Calculated properties

With PBEsol, we obtain for NaCl-type AsIn (pressurized to 4 GPa) a computed bandgap of 0.00 eV. As measured, AsIn (zincblende, F-43m) at ambient pressure has a band gap of 0.3 eV (300 K, scanning tunneling spectroscopy).